Calculated properties

According to DFT-r2SCAN, Mg₂GeO₄ (P3̄m1) has an atomic volume of 10.9 Å^3/atom. Experiment gives Mg2GeO4 (Fd-3m) a volume of 10.01 Å³/atom (diffraction).

According to WC, LaZnAl (P6̄m2) has a formation energy per atom of -0.39 eV atom⁻¹.

According to HISS, TaNb₂Mn (Immm) has a D(E) averaged from about 0.2 eV below to about 0.2 eV above EF of 0.408 states/eV per atom and a mean Fermi velocity ⟨vF⟩ of 6.091 10⁵ m/s.

At the MACE-MPA-0 (machine-learned potential) level, Bi2Sb4O8S (P-1) shows an atomic volume of 21.0 Å^3/atom.